Ca2ZnIn3 in Cm by SevenNet-0 (machine-learned potential) (remark: without LO-TO splitting) -> highest-frequency Γ mode without LO–TO splitting 140 cm-1
CaPtBN in P4/nmm, tetragonal by PBEsol (remark: without LO-TO splitting) -> highest-frequency Γ mode without LO–TO splitting 1289 cm-1
Ti₄TaV₃C₄ in R3m, rhombohedral by PBEsol (remark: without LO-TO splitting) -> highest-frequency Γ mode without LO–TO splitting 750 cm-1
TiIrRhIn in I-4m2, +1% biaxial strain in the (001) plane, other dimensions held by PET-OMAD-S (machine-learned potential) (remark: without LO-TO splitting) -> highest-frequency Γ mode without LO–TO splitting 225 cm-1
Pt₂Pd₂Hg in Immm, orthorhombic by PET-OMat-S (machine-learned potential) (remark: without LO-TO splitting) -> highest-frequency Γ mode without LO–TO splitting 173 cm-1
CsLiTe in P6̄m2, hexagonal by PBEsol (remark: without LO-TO splitting) -> highest-frequency Γ mode without LO–TO splitting 319 cm-1
KAgO₂ in Pmmm, orthorhombic by N12 (remark: without LO-TO splitting) -> highest-frequency Γ mode without LO–TO splitting 558 cm-1
Cu2MnSiS3Te in Cm by PET-OMat-S (machine-learned potential) (remark: not the ground state; without LO-TO splitting) -> highest-frequency Γ mode without LO–TO splitting 456 cm-1
Cs₂LiAlCl₆ in Fm3̄m, cubic by PET-OMAD-S (machine-learned potential) (remark: without LO-TO splitting) -> highest-frequency Γ mode without LO–TO splitting 335 cm-1
ordered Hg₀.₂₅Zn₀.₇₅S in Cm, monoclinic, pressure: 1 GPa by MACE-MPA-0 (machine-learned potential) (remark: without LO-TO splitting) -> highest-frequency Γ mode without LO–TO splitting 312 cm-1
Hf2SnS2Se4 in P3m1, +2% uniaxial strain along [11-20], other dimensions held by HSE06+D3(BJ) (remark: without LO-TO splitting) -> highest-frequency Γ mode without LO–TO splitting 339 cm-1
ordered PbSe₀.₅Te₀.₅ in R3̄m, rhombohedral by PBEsol (remark: without LO-TO splitting) -> highest-frequency Γ mode without LO–TO splitting 139 cm-1
chalcopyrite CuAlSe2 in I-42d, +2.25% uniaxial strain along [110], other dimensions held by PET-OMat-S (machine-learned potential) (remark: without LO-TO splitting) -> highest-frequency Γ mode without LO–TO splitting 340 cm-1
As₂Se₃ in P3̄m1, trigonal, pressure: 2 GPa by rev-vdW-DF2 (remark: without LO-TO splitting) -> highest-frequency Γ mode without LO–TO splitting 255 cm-1
AgBS2 in C2/c by LDA (remark: without LO-TO splitting) -> highest-frequency Γ mode without LO–TO splitting 812 cm-1
MnP-type WP in Pnma, orthorhombic, (001) in-plane biaxial strain of +3% by r2SCAN (remark: without LO-TO splitting) -> highest-frequency Γ mode without LO–TO splitting 413 cm-1
AgCu₂PS₄ in Pmn2₁, orthorhombic, under uniaxial strain of +2.4% in the [010] direction, other dimensions fixed by PBEsol (remark: without LO-TO splitting) -> highest-frequency Γ mode without LO–TO splitting 479 cm-1
MgScIrSi in F4̄3m, cubic by PBEsol (remark: without LO-TO splitting) -> highest-frequency Γ mode without LO–TO splitting 350 cm-1
CdZn₄Se₄Te in R3m, rhombohedral, (112̄0) in-plane biaxial strain of +1.6% by PBEsol (remark: without LO-TO splitting) -> highest-frequency Γ mode without LO–TO splitting 222 cm-1
cubic BP, [001] axis strained uniaxially by -2.4% by r2SCAN (remark: without LO-TO splitting) -> highest-frequency Γ mode without LO–TO splitting 832 cm-1 [observed: unstrained BP (zinc blende, F-43m): highest zone-centre phonon = 794 cm⁻¹ (300 K, Raman scattering)]
Ba₂AgCu in R3m, rhombohedral, (112̄0) in-plane biaxial strain of -1% by MACE-MPA-0 (machine-learned potential) (remark: without LO-TO splitting) -> highest-frequency Γ mode without LO–TO splitting 125 cm-1
ordered Si₀.₅Ge₀.₃₇₅Sn₀.₁₂₅ in Cm, monoclinic, (001) in-plane biaxial strain of -3% by PBEsol (remark: without LO-TO splitting) -> highest-frequency Γ mode without LO–TO splitting 503 cm-1
BiMoN3 in Cmcm, on the lattice of YMoN3 by HSE06 (remark: without LO-TO splitting) -> highest-frequency Γ mode without LO–TO splitting 950 cm-1
InCu2Sb in Pmmm by SevenNet-l3i5 (machine-learned potential) (remark: doubtful: it relaxed to a cell whose proportions differ from the given one's by over 8%; without LO-TO splitting) -> highest-frequency Γ mode without LO–TO splitting 181 cm-1
RbCrS2 in R3m by PBEsol0 (remark: without LO-TO splitting) -> highest-frequency Γ mode without LO–TO splitting 356 cm-1
HgP₂ in Pna2₁, orthorhombic, under uniaxial strain of +1.5% in the [001] direction, other dimensions fixed by r2SCAN (remark: without LO-TO splitting) -> highest-frequency Γ mode without LO–TO splitting 456 cm-1
La₂In₃Ge in Pmm2, orthorhombic by PBEsol (remark: without LO-TO splitting) -> highest-frequency Γ mode without LO–TO splitting 203 cm-1
Pt₇Au in Fm3̄m, cubic by EAM (force field) (remark: without LO-TO splitting) -> highest-frequency Γ mode without LO–TO splitting 159 cm-1
NaKInGaF₆ in F4̄3m, cubic, shear strain of +1.5% between the [001] and [110] directions by r2SCAN (remark: without LO-TO splitting) -> highest-frequency Γ mode without LO–TO splitting 538 cm-1
Li₂BaTiO₄ in I4̄2m, tetragonal, [001] axis strained uniaxially by +0.75% by r2SCAN (remark: without LO-TO splitting) -> highest-frequency Γ mode without LO–TO splitting 726 cm-1
GaAl₅N₅As in R3, rhombohedral by SG4 (remark: without LO-TO splitting) -> highest-frequency Γ mode without LO–TO splitting 698 cm-1
SiP in P3̄m1, trigonal, (0001) in-plane biaxial strain of +0.5% by rev-vdW-DF2 (remark: without LO-TO splitting) -> highest-frequency Γ mode without LO–TO splitting 541 cm-1 [observed: unstrained SiP (Cmc21): highest zone-centre phonon = 554 cm⁻¹ (polarised Raman)]